| compound | symmetry | functional | volume [Å³/atom] | experiment |
|---|---|---|---|---|
| chalcopyrite AgAlS2 | I-42d | DFT-LDA | 20.1 | volume 20.80 Å³/atom (diffraction) |
| corundum-type O$_3$V$_2$ | - | r2SCAN+D3 | 9.8 | volume 9.88 Å³/atom (diffraction) |
| orthorhombic CaH$_2$ | - | revPBE | 12.3 | volume 11.98 Å³/atom (diffraction) |
| SrBi2Nb2O9 | Cmc21 | r2SCAN0 | 13.7 | volume 13.53 Å³/atom (diffraction) |
| BiO$_4$Ta | Pnna, No. 52 | vdW-DF-cx | 13.8 | volume 13.72 Å³/atom (diffraction) |
| NaB3O5 | P21/c | HSEsol | 11.0 | volume 11.12 Å³/atom (diffraction) |
| AuCu3-type Al$_3$U | - | PBE+D3 | 18.8 | volume 19.23 Å³/atom (diffraction) |
| AgBr$_6$Cs$_2$Tl | Fm$\bar{3}$m, No. 225 | r2SCAN+rVV10 | 33.7 | - |
| CoP2 | P21/c | optB86b-vdW | 13.0 | - |
| inverse Heusler CoFe$_2$Ga | - | optB86b-vdW | 11.4 | CoFe2Ga (Fm-3m): volume 11.99 Å³/atom (diffraction) |
| Eu$_2$Ge$_2$OS$_6$Zn | P$\bar{4}$2$_1$m, No. 113 | r²SCAN | 22.5 | - |
| ordoñezite (O$_6$Sb$_2$Zn) | - | vdW-DF2 | 12.5 | volume 11.19 Å³/atom (diffraction) |